Within PBE0-1/3, Ca$_{4}$S$_{3}$Se in P4/mmm (0.5 GPa) is found to have an average volume per atom of 24 Å^3/atom.
Within GGA-PBEsol, ScIn$_{2}$S$_{4}$ in Imma is found to have an average volume per atom of 23 Å^3/atom.
Within MACE-MPA-0 (machine-learned potential), MgCd$_{2}$ZnTe$_{4}$ in R3m is found to have an average volume per atom of 35 Å^3/atom.
SrSeO$_{4}$ in I4$_{1}$/amd was studied in GGA-PBEsol, where its average volume per atom equals 15 Å^3/atom. Experimentally, SrSeO4 (P21/c) has a volume of 14.52 Å³/atom (diffraction).
Within Tersoff (force field), Si$_{3}$C in C2/m is found to have an average volume per atom of 14 Å^3/atom.
CdZnTe2 in Pmm2 (+2% biaxial strain in the (001) plane) was studied in GGA-PBEsol, where its average volume per atom equals 31 Å^3/atom.
CoTeO in P4/nmm was studied in MACE-MPA-0 (machine-learned potential), where its average volume per atom equals 20 Å^3/atom.
CuLi in Pm$\bar{3}$m was studied in r²SCAN, where its average volume per atom equals 12 Å^3/atom.